## Sr₂PbO₄ (strontium orthoplumbate) (P2₁/m)
HSE results
remark: doubtful
orientationally averaged effective hole mass (harmonic average): 3.179 m_0

## Cu₂CdGeS₂Se₂ (C2)
MS-PBEl results
calculated bandgap energy: 0.33 eV

## YKSe2 (P-3m1)
LDA results
E_form: -1.78 eV/atom

## MgHg4SeTe4 (Imm2), at 4 GPa
GAM results
atomic volume: 33.3 A^3/atom

## CaTi2Au3 (P4/mmm)
HSE results
D(E) averaged from about 0.2 eV below to about 0.2 eV above EF: 0.454 states/eV per atom
spin polarization ratio near the Fermi energy: -5.48 %
maximum site-projected spin moment: 1.061 μB

## Zr₃SSe₃Te₂ (P3m1)
r2SCAN+rVV10 results
E_form: -1.44 eV/atom

## WRh₃ (P6₃/mmc)
r²SCAN results
a: 5.465 angstrom
length of lattice vector c: 4.342 angstrom
crystallographic density Dx: 14.57 g/cm3
average nearest-neighbour interatomic distance: 2.682 angstrom
mean bond length at the W site for 12-fold coordination: 2.707 angstrom
measured: a = 5.453, c = 4.35 Å (diffraction)

## SrCO₃ (strontium carbonate) (R3m)
r2SCAN+D3(BJ)-ATM results
total (electronic + ionic) dielectric constant: 7.7
measured: SrCO3 (Pnma): static permittivity = 8.85